First-principles data

PBEsol predicts that ordered Ba0.5Ca0.5LiP in P-3m1 (remark: without LO-TO splitting) has a highest optical phonon frequency at Γ of 416 cm-1.
r²SCAN predicts that Nb5Fe in P4/mmm (+1.6% isotropic strain within the (001) plane) (remark: without LO-TO splitting) has a highest optical phonon frequency at Γ of 227 cm-1.
CHGNet 0.3.0 (machine-learned potential) predicts that MgTa2O5 in Cmcm (remark: doubtful: it relaxed to a cell whose proportions differ from the given one's by over 8%; without LO-TO splitting) has a highest optical phonon frequency at Γ of 804 cm-1.
PBEsol gives Sr4Te3 in R-3m (uniaxially strained by +1% along [11-20]) (remark: without LO-TO splitting) a highest optical phonon frequency at Γ of 148 cm-1.
r²SCAN predicts that Ti6Al2O in P-3m1 (on the lattice of Ti6In2O) (remark: without LO-TO splitting) has a highest optical phonon frequency at Γ of 429 cm-1.
PBEsol gives Ga2Se2Te in I4_1md (+4.5% isotropic strain within the (100) plane) (remark: without LO-TO splitting) a highest optical phonon frequency at Γ of 275 cm-1.
PBEsol gives LuZnGa2 in P4/mmm (remark: without LO-TO splitting) a highest optical phonon frequency at Γ of 192 cm-1.
PET-OMat-S (machine-learned potential) predicts that In2AsPSe6Te2 in P1 (remark: without LO-TO splitting) has a highest optical phonon frequency at Γ of 389 cm-1.
r²SCAN predicts that Nb10SnPb in C2/m (remark: without LO-TO splitting) has a highest optical phonon frequency at Γ of 241 cm-1.
vdW-DF3-opt1 gives 1T-tantalum disulfide in P-3m1 (uniaxially strained by +3.6% along [11-20]) (remark: without LO-TO splitting) a highest optical phonon frequency at Γ of 364 cm-1. Experiment gives unstrained TaS2 (2H, P63/mmc) a highest zone-centre phonon of 404 cm⁻¹ (single crystal, 300 K, Raman spectroscopy).
r²SCAN predicts that CaMgAu2In2 in P-3m1 (lattice fixed to that of SrMgAu2In2) (remark: without LO-TO splitting) has a highest optical phonon frequency at Γ of 179 cm-1.
PET-OMat-S (machine-learned potential) gives Ti2Co in I4/mcm (remark: without LO-TO splitting) a highest optical phonon frequency at Γ of 279 cm-1.
PBEsol gives Au2CdI4 in P-42m (lattice fixed to that of Ag2CdI4) (remark: without LO-TO splitting) a highest optical phonon frequency at Γ of 141 cm-1.
rVV10 gives CrF6 (chromium hexafluoride) in R-3 (external pressure of 2 GPa) (remark: without LO-TO splitting) a highest optical phonon frequency at Γ of 677 cm-1.
r²SCAN predicts that Ca2SnSe2S in Imm2 (+2.25% isotropic strain within the (001) plane) (remark: without LO-TO splitting) has a highest optical phonon frequency at Γ of 209 cm-1.
r²SCAN predicts that Ga4AlN2As3 in R3m (+1% isotropic strain within the (0001) plane) (remark: without LO-TO splitting) has a highest optical phonon frequency at Γ of 690 cm-1.
r²SCAN predicts that CdRhNiHg in F-43m (remark: without LO-TO splitting) has a highest optical phonon frequency at Γ of 186 cm-1.
MACE-MPA-0+D3(BJ) (machine-learned potential) gives ZnIn2GeO6 in P-3m1 (lattice fixed to that of ZnGa2GeO6) (remark: without LO-TO splitting) a highest optical phonon frequency at Γ of 688 cm-1.
MACE-MPA-0 (machine-learned potential) predicts that SnGe4O9 in C2 (remark: without LO-TO splitting) has a highest optical phonon frequency at Γ of 861 cm-1.
PET-OMat-S (machine-learned potential) gives R-niobium pentoxide in C2/m (uniaxially strained by -1% along [001]) (remark: without LO-TO splitting) a highest optical phonon frequency at Γ of 786 cm-1. In experiments on unstrained Nb2O5 (N, C2/m), the highest zone-centre phonon is 995 cm⁻¹ (298 K).
HSE06 predicts that LaCdAsO in P4/nmm (remark: without LO-TO splitting) has a highest optical phonon frequency at Γ of 403 cm-1.
WC gives TlHCl in I4/mmm (remark: without LO-TO splitting) a highest optical phonon frequency at Γ of 4191 cm-1.
rVV10 predicts that MgAu2F8 in C2/m (-4.5% biaxial strain in the (001) plane, other dimensions held) (remark: without LO-TO splitting) has a highest optical phonon frequency at Γ of 635 cm-1.
PBEsol gives LiHgBiF6 in P3 (uniaxially strained by -0.5% along [0001]) (remark: without LO-TO splitting) a highest optical phonon frequency at Γ of 405 cm-1.